At the DFT-PBE level, a 2D sheet of ordered SnNCl0.75Br0.25 (remark: doubtful) shows an EA of 4.9 eV.

Measurements on Zr0.5Ti0.5O2 (alloy, Pbcn) find a band gap of 3.65 eV (diffuse reflectance at room temperature). According to DFT-HSE06, monoclinic ordered Zr0.5Ti0.5O2 (P2/c, #13) has a calculated minimum direct band gap of 4.459 eV.

According to DFT-PBE, zinc-blende indium monobismuthide (remark: doubtful) has a density of states within about 0.2 eV of the Fermi energy of 0.117 states/eV per atom.

According to PET-OMat-S (machine-learned potential), trigonal In2GaP3 (P3m1, #156) (remark: without LO-TO splitting) has a highest-frequency Γ mode without LO–TO splitting of 345 cm-1.

According to DFT-PBE, InGaAl2P4 (P-4m2) has a static εr of 12.

At the rigid-ion Morse (force field) level, orthorhombic Sc2ZrSiO7 (Cmc21, #36) (remark: without LO-TO splitting) shows a highest-frequency Γ mode without LO–TO splitting of 1084 cm-1.

At the DFT-PBEsol level, rhombohedral ordered Mg0.5Zn0.5SnO3 (R3, #146) (-0.75% (0001) biaxial strain) shows a calculated minimum direct band gap of 2.133 eV.

According to DFT-r2SCAN, wurtzite SiGe (P63mc) has a speed of sound (longitudinal, polycrystalline) of 6.574 km s⁻¹, a transverse wave speed cT in a polycrystalline solid of 4.012 km s⁻¹ and a Debye temperature (elastic) of 474.8 K.

According to optB86b-vdW, tetragonal GeZrO4 (P-4m2, #115) has an effective mass of electrons of 0.26 m0.

According to DFT-PBEsol, SiGe3C4 (P-43m) (+1% uniaxial strain along [001]) has a static εr of 11.

According to DFT-PBE, cubic LiAg7 (Fm-3m, #225) (under +4.5% shear between [001] and [110]) (remark: doubtful: the k-mesh, or the interpolation on it, may be too coarse) has a density of states within about 0.2 eV of the Fermi energy of 0.283 states/eV per atom.

At the PET-MAD-S 1.6 (machine-learned potential) level, tetragonal ordered In0.2Sc0.8N (I4/m, #87) shows an enthalpy of formation of -1.8 eV per atom.